Calculated properties

PBEsol run on Zr3CN (space group R3m), Mo substituting for Zr (next to 3 N), 1 in 21 finished: D(E) averaged from about 0.4 eV below to about 0.4 eV above EF = 0.547 states/eV per atom
PBEsol run on CaLa2Ru (space group C2/m), neutral H interstitial, 24-atom cell finished: D(E) averaged from about 0.4 eV below to about 0.4 eV above EF = 0.787 states/eV per atom
r²SCAN+rVV10+SOC run on triclinic Mg₂Hg₄SeS₅ (space group P1, #1) finished: energy of mixing ΔE_mix (reference states: MgHg₂S₃ and MgHg₂Se₃, both in space group Cm) = 5.720 meV atom⁻¹
PBEsol run on ordered PtS₀.₅Se₁.₅, 2D form finished: electron affinity (EA) = 4.40 eV
PBEsol run on tetragonal Ru₄FeAl₅ (space group P4/mmm, #123), neutral Al-on-Ru antisite defect (Al_Ru) (8-fold site), 40-atom cell (remark: doubtful) finished: D(E) averaged from about 0.4 eV below to about 0.4 eV above EF = 0.682 states/eV per atom, total spin magnetic moment of the cell = 5.265 Bohr magnetons
r2SCAN run on Sr2Rh3CuGa4 (space group P-4m2), neutral H interstitial, 30-atom cell, from the pure elements finished: formation energy = 0.08 eV
HSE06 run on hexagonal Ni₂Mo₃O₈ (space group P6₃mc, #186) finished: computed largest gap near EF = 2.845 eV, computed gap between the highest occupied and lowest unoccupied levels = 2.845 eV, largest on-site spin moment = 1.746 Bohr magnetons [observed: band gap 1.7 eV (polar hexagonal A2Mo3O8 (kamiokite type), single crystal, optical transmittance), ordered moment 1.47 μB (hexagonal, polar honeycomb M2Mo3O8 type, single crystal, for Ni, 2 K, single-crystal neutron diffraction)]
r²SCAN+rVV10 run on trigonal Ba₃Ru₂NiO₉ (space group P3̄m1, #164), Fe substituting for Ru (Fe_Ru), 1 in 4 (remark: not the ground state) finished: energy of substitution = -0.05 eV
PBEsol run on (100) tetragonal Au₄GaSnSb₂ surface (space group I4/mmm, #139), 5.6 Å film finished: surface energy σ = 0.51 J m-2
optPBE-vdW run on 4H-silver iodide, 2D form, 1 layer finished: electron affinity (EA) = 3.85 eV
r²SCAN+D3(BJ) run on modified spinel magnesium orthosilicate, In substituting for Mg (In_Mg) (site 1 of 3), 1 in 8 finished: energy of substitution = 6.28 eV
LDA run on hexagonal Co₆ZrSi₄ (space group P6̄m2, #187), neutral Si-on-Co antisite defect (Si_Co) (12-fold site), 33-atom cell finished: D(E) averaged from about 0.4 eV below to about 0.4 eV above EF = 0.630 states/eV per atom
HSE06 run on CdZn3S4 (space group R3m), (11-20) surface, 5.8 Å film finished: surface energy σ = 0.42 J m-2
HSE06 run on chalcopyrite cadmium silicon arsenide, Bi substituting for Cd (Bi_Cd), 12.5% Bi finished: computed gap between the highest occupied and lowest unoccupied levels = 0.000 eV
GW (G0W0 from PBEsol) run on monoclinic Cd₆S₂SeTe₃ (space group Cm, #8) finished: computed largest gap near EF = 0.844 eV, computed gap between the highest occupied and lowest unoccupied levels = 0.844 eV
HSEsol run on hexagonal BaIr (space group P6₃/mmc, #194) (remark: doubtful) finished: D(E) averaged from about 0.4 eV below to about 0.4 eV above EF = 0.403 states/eV per atom
r2SCAN run on (110) cubic VMnAl₂ surface (space group F4̄3m, #216), 12.4 Å film (remark: doubtful) finished: net magnetic moment μ = 0.18 μB per atom
r2SCAN run on tetragonal uranium oxyselenide (UOSe) (space group P4/nmm, #129) (remark: doubtful) finished: D(E) averaged from about 0.4 eV below to about 0.4 eV above EF = 0.721 states/eV per atom, spin polarization near the Fermi level = 96.90 %
rev-vdW-DF2 run on Sc3In (space group Pm-3m), neutral In vacancy, 32-atom cell, Sc-rich (remark: doubtful: it includes the strain energy of another functional's geometry) finished: formation energy = 2.54 eV
HSE06 run on kesterite copper zinc germanium sulfide, Ni substituting for Cu (Ni_Cu) (site 2 of 2), 25% Ni finished: cell length a = 5.389 angstrom, unit cell dimension c = 10.41 angstrom, average distance from the dopant site to its 4 nearest neighbors = 2.318 angstrom, relative variation of the volume per atom = -0.189 %
HSE06+D3 run on trigonal Ag₂HfCl₆ (space group P3̄1m, #162), 2D form, 2 layers finished: computed energy gap = 4.11 eV
PBEsol run on tetragonal Hf₂FePdSb₂ (space group I4̄2d, #122) finished: G_VRH = 70.89 GPa, aggregate Young's modulus Y (VRH) = 183.2 GPa, second-order elastic constant C11 = 237.6 GPa, second-order elastic constant C12 = 103.7 GPa, second-order elastic constant C13 = 97.36 GPa, second-order elastic constant C33 = 249.2 GPa
HSE06 run on tetragonal Sc₂MoCr (space group P4mm, #99), neutral Cr monovacancy (V_Cr), 32-atom cell finished: D(E) averaged from about 0.4 eV below to about 0.4 eV above EF = 0.634 states/eV per atom
PBEsol run on (100) tetragonal FeIr₂Rh surface (space group I4̄m2, #119), 7.5 Å film finished: net magnetic moment μ = 0.84 μB per atom